First-principles data

r²SCAN+U run on cubic CeMn3Cr4O12 (space group Im-3, No. 204) finished: mean Bader charge (Ce) = 2.15 e, mean Bader charge (Mn) = 1.80 e, mean Bader charge (Cr) = 1.88 e, mean Bader charge (O) = -1.26 e
r2SCAN run on orthorhombic KGaOS (space group Pmc21, No. 26) finished: electrons per atom (filled shells, K 3p) = 6.0, band centre from the valence band top (filled shells, K 3p) = -12.37 eV, electrons per atom (filled shells, Ga 4s) = 0.7, band centre from the valence band top (filled shells, Ga 4s) = -6.16 eV, electrons per atom (filled shells, Ga 4p) = 1.1, band centre from the valence band top (filled shells, Ga 4p) = -3.86 eV
r2SCAN run on RhPt4In (space group C2/m) finished: unscreened plasma energy of free electrons = 4.39 eV, least unscreened plasma energy over polarisations = 3.62 eV, lowest plasmon = 23.77 eV, plasmonic quality −ε1/ε2 at 633 nm = 0.53, sunlight absorbed by an opaque piece = 29 %, daylight through a 10 nm film = 18 %
r2SCAN run on Sr3Ga3Al (space group C2/m) finished: mean Bader basin volume (Sr) = 22.2 Å³, mean Bader basin volume (Ga) = 35.6 Å³, mean Bader basin volume (Al) = 22.4 Å³
r2SCAN run on Pd2Pt8Sb (space group C2/m) finished: permittivity at 633 nm (ε1) = -14, permittivity at 633 nm (ε2) = 25
r²SCAN+rVV10 run on monoclinic Sn2O(C4O4)·H2O (space group C2/m, No. 12) finished: energy above hull = 324 meV/atom, cohesive energy = 5.14 eV/atom, density = 3.71 g/cm³, formation energy with spin-orbit coupling = -0.886 eV/atom
r²SCAN+U shifted to the HSE06 gap run on orthorhombic Sr2FeGe2O7 (space group P21212, No. 18) finished: refractive index at long wavelengths = 1.75, electronic permittivity = 3.08, refractive index at 589 nm = 1.79, birefringence at long wavelengths = 0.034, birefringence at 589 nm = 0.030, onset of direct absorption at 1 per μm = 3.87 eV
r²SCAN+U+rVV10 run on Ni(N2H5)2(SO4)2 (space group P-1) (remark: One compound that might be among its lowest competing phases, Ni9S8 (from the Materials Project, space group C222, with 34 atoms in its primitive cell), went uncalculated, so the energy above the hull may be too low) finished: energy above hull = 85 meV/atom
r2SCAN run on tetragonal Sc5Ge2Sb (space group I4/mcm, No. 140) finished: magnetisation = 0.14 T, spin polarisation at Fermi level = 65 %
HSE06 run on monoclinic Rb2BaPaS4 (space group P2/m, No. 10) finished: computed band gap = 2.0 eV
r²SCAN+U+rVV10 run on trigonal K3AgMn2Cl8 (space group P-3m1, No. 164) finished: electrons per atom (filled shells, Cl 3p) = 5.7, band centre from the valence band top (filled shells, Cl 3p) = -2.64 eV
r2SCAN run on monoclinic Pb2TiO(SeO3)2ClF (space group P21, No. 4) finished: elastic constant (C46) = 10.3 GPa
HSE06 run on orthorhombic NaV2O5 (space group Pmn21, No. 31) finished: sizes of the largest moments within atomic spheres (V) = 0.64 μB
r2SCAN run on tetragonal Y2MgNi3Ge4 (space group P-4m2, No. 115) finished: volume = 17 Å³ per atom
r2SCAN run on Y2FePtC (space group P4/mmm) finished: mean Bader basin volume (Y) = 14.5 Å³, mean Bader basin volume (Fe) = 15.5 Å³, mean Bader basin volume (Pt) = 31.4 Å³, mean Bader basin volume (C) = 13.8 Å³
r2SCAN run on orthorhombic FeAlB (space group Pmma, No. 51) finished: mean Bader charge (Fe) = -0.66 e, mean Bader charge (Al) = 2.23 e, mean Bader charge (B) = -1.56 e